DFT results

| formula | symmetry | case | lab value | method | result |
|---|---|---|---|---|---|
| LuPt2Ni | P4/mmm | - | - | PET-OMat-S (machine-learned potential) | formation energy per atom -0.89 eV per atom |
| Sb4TeSe3Br4 | P3m1 | - | - | TM | calculated electronic band gap 1.00 eV |
| SrCu2O2 | I41/amd | +2% biaxial strain in the (100) plane | unstrained SrCu2O2 (I41/amd): band gap 3.34 eV (polycrystal, spectroscopic ellipsometry) | r²SCAN | calculated electronic band gap 2.02 eV |
| RbNa2Tl3I6 | C2/m | - | - | r²SCAN | directionally averaged hole effective mass (harmonic mean) 0.823 m_0 |
| ZnCdS4 | P21/c | - | - | SCAN+rVV10 | directionally averaged hole effective mass (harmonic mean) 0.471 m_0 |
| Sc3FeN | Pm-3m | - | - | PET-OMat-S (machine-learned potential) | average volume per atom 16.8 Å³ per atom |
| Ti2W5 | C2/m | -0.8% uniaxial strain along [010] | - | PBEsol | DOS near EF (about ±0.2 eV) 0.791 states/eV per atom; E_strained − E_unstrained 1.069 meV per atom; uniaxial stress σ (positive in tension) -2.493 GPa |
| Cu6Hf2TaAs6 | P-31m | +3% biaxial strain in the (11-20) plane | - | rev-vdW-DF2 | DOS near EF (about ±0.4 eV) 0.375 states/eV per atom |